Simulation summary

monoclinic Sc6C5N (space group C2/m) | LDA | volume per atom: 11.9 Å^3/atom
33R-SiC, [0001] axis strained uniaxially by -1.6% | Tersoff (force field) | volume per atom: 10.0 Å^3/atom; vs measured: unstrained SiC (P3m1): volume 10.35 Å³/atom (diffraction)
hexagonal ZnCaGeSb2 (space group P-6m2) | LDA | density of states within about 0.2 eV of the Fermi energy: 0.344 states/eV per atom
GeCrTe3, sheet, +3.6% biaxial strain in its plane | PBE | ionization energy: 5.35 eV
trigonal Sb3Se2S (space group P-3m1) | LDA | volume per atom: 24.4 Å^3/atom
PbI2, two-dimensional structure | r²SCAN+rVV10 (remark: doubtful: it includes the strain energy of another functional's geometry) | formation energy per atom: -0.94 eV atom⁻¹
tetragonal ZrPbO3 (space group P4mm), +1% (001) biaxial strain | PET-MAD-S 1.6 (machine-learned potential) (remark: without LO-TO splitting) | highest optical phonon frequency at Γ: 549 1/cm
LaTi2S4I (space group P4/mmm) | SevenNet-l3i5 (machine-learned potential) | bulk elastic modulus: 56 GPa
tetragonal TiZrBa2O6 (space group P4/mmm), -1.6% (110) biaxial strain | SevenNet-0+D3(BJ) (machine-learned potential) | E(ε) − E(0): 7.795 meV/atom | mean biaxial stress (tension positive): -5.732 GPa
orthorhombic ordered In0.5Ga0.5S (space group Pmn21) | PBEsol | volume per atom: 21.4 Å^3/atom
SnGeSi2O8 (space group Pm) | vdW-DF-cx | me*: 0.34 m_0
tetragonal Co2RhTa (space group P4/mmm) | SevenNet-0 (machine-learned potential) | C44: 60.03 GPa | Hill-averaged Poisson ratio: 0.388 | speed of sound (longitudinal, polycrystalline): 4.816 km/s | transverse elastic wave velocity in the polycrystal: 2.060 km/s | Debye temperature from elastic wave velocities: 293.9 K
NiO (space group R-3m), +1.5% biaxial strain in the (0001) plane | PBE | volume per atom: 9.3 Å^3/atom; vs measured: unstrained NiO (Fm-3m): volume 9.11 Å³/atom (diffraction)
Ge2NCl, two-dimensional structure, -1% in-plane biaxial strain | PBE | mean distance to the closest neighbouring atom: 2.139 angstrom | height difference Δz between the highest and lowest atoms: 6.620 angstrom | smallest first-neighbour distance of chlorine: 2.492 angstrom | largest Cl–ligand distance in the first coordination shell: 2.492 angstrom
Nb5V2C3N4 (space group Imm2), -2.4% biaxial strain in the (001) plane | PET-OMAD-S (machine-learned potential) | E(ε) − E(0): 19.78 meV/atom | mean biaxial stress (tension positive): -13.13 GPa
orthorhombic VTa2C3 (space group Immm), (100) biaxial strain, ε∥ = +2.4%, ε⊥ = 0 | PBEsol | mean distance to the closest neighbouring atom: 2.184 angstrom | smallest first-neighbour distance of carbon: 2.177 angstrom | largest C–ligand distance in the first coordination shell: 2.246 angstrom
tetragonal SnZrPb2O6 (space group P4mm), P4mm configuration, 33% heteroatomic pairs | PBE | energy relative to the I4mm ordering: 10.96 meV/atom
rhombohedral CsKH6SnO6 (space group R3) | MACE-MPA-0 (machine-learned potential) | volume per atom: 12.6 Å^3/atom
alpha-Ti (space group P63/mmc) | vdW-DF2 | density of states within about 0.2 eV of the Fermi energy: 1.156 states/eV per atom
trigonal LaF3 (space group P-3m1), 12 GPa | LDA (remark: doubtful) | lowest zone-center optical phonon frequency (negative if imaginary): 55.17 1/cm
Ag5PS4Cl2 (space group Amm2), +1.12% shear strain between [001] and [100] | PBEsol | lowest zone-center optical phonon frequency (negative if imaginary): 22.15 1/cm | average high-frequency dielectric constant: 7.000 | polarization-averaged long-wavelength refractive index: 2.646
brownmillerite In2Sr2O5 (space group Ima2), [100] axis strained uniaxially by -0.8% | PBE | E(ε) − E(0): 0.322 meV/atom | uniaxial tensile stress (negative in compression): -0.776 GPa
monoclinic Y2GeSiO7 (space group Pm), +1% (001) biaxial strain | PBE | largest Y–ligand distance in the first coordination shell: 2.538 angstrom | (001) out-of-plane strain: -0.692 %
monoclinic Zn2SrN2 (space group P2/m), [100] axis strained uniaxially by +1.6% | r2SCAN | density of states within about 0.2 eV of the Fermi energy: 0.175 states/eV per atom | E(ε) − E(0): 1.054 meV/atom | uniaxial tensile stress (negative in compression): 1.515 GPa
high quartz (SiO2), -0.8% (0001) biaxial strain | PBE | calculated minimum direct energy gap: 5.998 eV; vs measured: unstrained SiO2 (P42/mnm): optical gap 8.75 eV (single crystal, 290 K, optical absorption threshold)
tetragonal TaTiBa2O6 (space group P4/mmm), (001) biaxial strain, ε∥ = +1%, ε⊥ = 0 | PBEsol | calculated VBM–CBM gap: 0.00 eV
Sn2Zr2SSe7, two-dimensional structure | PBEsol | electron work function: 5.86 eV
trigonal ordered Cd0.5Mg0.5O (space group P3m1) | PBE | volume per atom: 14.5 Å^3/atom
cubic Pt3Al (space group Pm-3m) | PBEsol | bulk elastic modulus: 254 GPa
Rb2AgSbCl6 (space group Fm-3m), -1.2% biaxial strain in the (111) plane | r²SCAN+D3(BJ) | hole conductivity effective mass (directional harmonic mean): 0.378 m_0
trigonal ordered Sn0.2Si0.8C (space group P3m1), [0001] axis strained uniaxially by -2% | GFN1-xTB (tight binding) | E(ε) − E(0): 5.880 meV/atom | uniaxial tensile stress (negative in compression): -8.132 GPa
trigonal Nb3TiHf2N6 (space group P3m1) | PBE (remark: doubtful: it includes the strain energy of another functional's geometry) | formation energy per atom: -1.44 eV atom⁻¹